First-principles data

When the (110) surface of TiNb4Mo5 intermetallic (P4/mmm) (9.0 Å thick film) is calculated with HSE, the work function is 4.57 eV. When a neutral vacant At site (Va_At) in a sheet of LaOAt (24-site supercell) is calculated with r²SCAN (remark: doubtful), the electron affinity is 2.94 eV. When a two-dimensional structure of ScGeBiTe4 (R3m) (1L) is calculated with HSE, the calculated smallest direct gap is 1.288 eV. We ran SOGGA11 on Se replacing Sb (Se_Sb) (site 3 of 3) in ordered In0.2Ga0.8As0.4Sb0.6 (R3m) (substitution level 1/9) and found that its density of states within about 0.4 eV of the Fermi level is 0.189 states/eV per atom. When a neutral vacant Zn site (Va_Zn) in MgNbZn2 intermetallic (P4/mmm) (32-atom simulation cell, with respect to the elemental phases) is calculated with GGA-PBEsol, the defect formation energy is 1.39 eV. When ordered PtTe0.75Se1.25 (Pm) is calculated with MS1 (remark: doubtful: it includes the strain energy of another functional's geometry), the energy of formation is -0.33 eV per atom. When the (010) surface of Ca2Ir2InSn3 (Cm) (10.8 Å film) is calculated with HSE12s, the calculated band gap is 0.00 eV. When a slab cut parallel to the (010) plane of sodium gallium oxide NaGaO2 (~7 Å thick, outermost Na replaced by Ag) is calculated with GGA-PBEsol, the electron affinity is 4.96 eV. We ran GGA-PBEsol on a neutral vacant O site (Va_O) (2-fold site) in a sheet of tungsten molybdenum oxide WMo2O8 (33-site supercell) (remark: doubtful) and found that its work function is 5.97 eV. When O substituting for N in Ca3GaN (Pm-3m) (1 in 7) is calculated with HSE (remark: doubtful: it includes the strain energy of another functional's geometry), the substitution energy is -4.25 eV. We ran r²SCAN on Y2SiGeO7 (P4_3) and found that its volume is 12.6 Å³ per atom. When the (10-10) surface of Sc2Au4ZnGa intermetallic (R-3m) (6.6 Å thick film) is calculated with r2SCAN+SOC, the work function is 4.02 eV. When Au replacing Ag (Au_Ag) (site 2 of 2) in LiAg2SbSe4 (I-4) (substitution level 1/8) is calculated with evGW0@r2SCAN (remark: doubtful), the calculated widest gap near the Fermi level is 0.769 eV. When a neutral O interstitial defect (O_i) in calcium magnesium selenide Ca4MgSe5 (R-3m) (30-site supercell) is calculated with r2SCAN+D3(BJ), the calculated widest gap near the Fermi level is 2.472 eV and the calculated gap between filled and empty levels is 2.472 eV. When the (100) surface of cesium magnesium chloride Cs2MgCl4 (I4/mmm) (10.1 Å thick film) is calculated with LDA, the ionization potential is 5.64 eV. When the calcium sulfide Ca6S5 (C2/m) is calculated with SOGGA, the volume is 24.1 Å³ per atom. We ran r²SCAN on the (100) surface of Ru2CuAl3 intermetallic (Pmma) (10.4 Å thick film) and found that its density of states within about 0.2 eV of the Fermi level is 0.602 states/eV per atom. When the hafnium zirconium vanadium nitride Hf2Zr2VN5 (R-3m) is calculated with r²SCAN (remark: not the ground state; doubtful), the density of states within about 0.4 eV of the Fermi level is 0.450 states/eV per atom. We ran SevenNet-l3i5 (machine-learned potential) on the strontium calcium germanide SrCaGe (P4/nmm) and found that its volume is 32.2 Å³ per atom. Measurements on SrCaGe (Pnma) find a volume of 30.77 Å³/atom (diffraction). When Hf5ScMn2Ru4 intermetallic (I4/mmm) is calculated with GGA-PBEsol, the density of states within about 0.4 eV of the Fermi level is 0.658 states/eV per atom, the spin polarisation near the Fermi level is -33.70 %, the largest spin moment on one atom is 0.729 μB and the energy of mixing from Sc3MnRu2 and Hf3MnRu2 in the P4/mmm structure is -11.38 meV/atom. We ran HSE on a neutral H interstitial defect (H_i) in Ca4Sb2S (I-42d) (28-atom simulation cell, with respect to the elemental phases) (remark: doubtful: it includes the strain energy of another functional's geometry) and found that its defect formation energy is 0.78 eV. When the (010) surface of zirconium antimonide ZrSb (Cmcm) (10.4 Å thick film) is calculated with HSE (remark: doubtful: it includes the strain energy of another functional's geometry), the surface energy is 0.98 J/m². We ran r²SCAN on a slab cut parallel to the (001) plane of titanium arsenide Ti2As (~14 Å thick, outermost Ti replaced by Nb) and found that its density of states within about 0.2 eV of the Fermi level is 0.565 states/eV per atom. We ran vdW-DF-cx on the (11-20) surface of NiAgBi2 intermetallic (P-3m1) (12.9 Å thick film) (remark: doubtful) and found that its density of states within about 0.2 eV of the Fermi level is 0.461 states/eV per atom.